Computed values

* KRhTe2 (P-3m1): revM06 V/N 27.8 Å³/atom
* L12 Pt3Zr (Pm-3m), biaxial ε∥ = +0.75%, (001) plane: HSE06 V/N 16.2 Å³/atom [lab value: unstrained Pt3Zr (Pm-3m): volume 15.88 Å³/atom (diffraction)]
* AsGe2PRu4Sr2 (Amm2): r2SCAN V/N 18.9 Å³/atom
* InGa3Sb2As2 (Pm): SG4 V/N 26.7 Å³/atom
* Al3CaFe2 (P4/mmm): r2SCAN V/N 16.3 Å³/atom
* hexagonal cadmium selenide, 4 GPa: r2SCAN+D4 V/N 26.9 Å³/atom [lab value: CdSe (P63mc) at ambient pressure: volume 28.05 Å³/atom (diffraction)]
* Ti6InGa (P-6m2): PBEsol V/N 16.6 Å³/atom
* CoNbVO6 (P1): PBEsol V/N 11.3 Å³/atom
* AlC2Hf (P4/mmm), [001] axis strained uniaxially by -2.4%: HISS V/N 11.2 Å³/atom
* B2Fe3Pd (Fmm2): HSE06 V/N 10.2 Å³/atom
* CdO (F-43m), at 12 GPa: optB88-vdW V/N 15.4 Å³/atom [lab value: CdO (Fm-3m) at ambient pressure: volume 12.95 Å³/atom (diffraction)]
* tin monosulfide (SnS) (Pnma): CHGNet 0.3.0 (machine-learned potential) (remark: doubtful: it relaxed to a cell whose proportions differ from the given one's by over 8%) V/N 25.7 Å³/atom [lab value: volume 24.31 Å³/atom (diffraction)]